Computed values

Ga2AlN3 [Cm], neutral aluminum interstitial, simulation box of 36 atoms
functional: PBE0@PBE
calculated largest eigenvalue gap in the neighborhood of the Fermi level: 1.565 eV
calculated gap between the highest occupied and lowest unoccupied levels: 1.426 eV
net spin magnetic moment per cell: 0.999 μ_B
maximum local spin moment: 0.156 μ_B
experiment: Ga2AlN3 (alloy, P63mc): band gap 4.09 eV (film, photoluminescence peak)

TaNbO5(100) [Pmn2_1], slab thickness = 9.5 Å
functional: PBEsol
calculated minimum vertical band gap: 2.067 eV

W3MoGe2Si6 [Imm2]
functional: PBE
electronic density of states near the Fermi level (within about 0.4 eV): 0.166 states/eV per atom

2H-MoS2 [P63/mmc], Sc substituting for Mo, 1 in 8
functional: LDA
remark: doubtful
net spin magnetic moment per cell: 0.001 μ_B
maximum local spin moment: 0.000 μ_B

ordered Zr0.5Ti0.5O2 [Pmc2_1], phosphorus-for-oxygen substitution (next to 2 Zr), 6.25% P-doped
functional: PBEsol
length of lattice vector a: 3.838 Å
lattice constant b: 9.343 Å
unit-cell parameter c: 5.695 Å
average distance from the impurity site to the 2 nearest atoms: 2.588 Å
relative variation of the volume per atom: -7.600 %

Nb3W3C5 [Cm]
functional: PET-MAD-S 1.6 (machine-learned potential)
compression modulus: 246 GPa

CdI2-type MgCl2, 2D sheet, thickness of 2 layers
functional: HSE06@PBE
valence band maximum below the vacuum level: 9.16 eV

AlGaS3 [R3c]
functional: PBE+D3(BJ)
E_form: -0.91 eV/atom